crystal; symmetry; case; theory; V/N [Å3/atom]; experiment
NiSc2O4; P4122; -; r2SCAN+U; 11.7; -
Ga(HF2)F2; P21/c; -; r2SCAN+rVV10; 10.5; -
TlAs; F-43m; -; r2SCAN+rVV10; 30.2; -
ZrSi3; Pmma; no spin; r²SCAN; 18.8; -
aluminum antimonate (AlSbO4); P2/c; NSP calculation; r2SCAN+rVV10; 9.9; -
Ti4MnNi3Pb2Sb2; Cmm2; -; GGA-PBEsol; 17.4; -
NiSO3·5H2O; P1; -; r2SCAN+rVV10; 7.9; -
Lu3CuO5; P31m; -; r²SCAN; 14.4; -
Li4Mn3Cr(PO4)4; Pm; -; HSE06; 10.8; -
Mo3B; Pnma; -; r²SCAN; 13.2; -
NaFe3Pt2O9; R-3c; -; r2SCAN+U; 11.1; -
Ti6Co2AuC6; Cmme; -; r²SCAN; 10.9; -
Ge2Si; Imma; -; r²SCAN; 21.9; -
Zn3NiTe5; P21; -; r2SCAN+rVV10; 26.4; -
YMn2Co3; P6/mmm; -; r²SCAN; 14.9; -
Cs4Cd2GaVSe8; C2; -; r²SCAN; 35.9; -
GaTi3N2; P63/mmc; -; r²SCAN; 11.8; -
MgBeS2; Pna21; -; r2SCAN+rVV10; 18.1; -
lanthanum monofluoride (LaF); P-3; -; r²SCAN; 21.4; -
L21 Ni2NbSn; -; -; r²SCAN; 14.5; volume 14.58 Å³/atom (diffraction)
MnCu; P4/nmm; -; r²SCAN; 12.9; -
Ba2FeCrO5; P-3m1; -; r2SCAN+U; 16.0; -
LaGa3O6; Pbcn; -; r²SCAN; 12.1; -
CoMnTe2; P-4m2; -; r2SCAN+rVV10; 25.4; -
Ti5MoSn2; P-4m2; -; GGA-PBEsol; 17.0; -
VSi2N4; P63/mmc; -; r²SCAN; 10.2; -
Zn2MnAlO4(OH)6; P31m; -; r²SCAN; 11.3; -
Co2Sb2O5; Pnnm; -; r2SCAN+U+rVV10; 14.4; -
MnAl3; P42/mnm; -; r²SCAN; 16.2; -
BeAlBO4; Pnma; -; r²SCAN; 7.4; -
Cu2FeGaRh2O7; R3m; -; r2SCAN+U; 11.3; -
BeB2C2; Pmmn; -; r2SCAN+rVV10; 7.8; -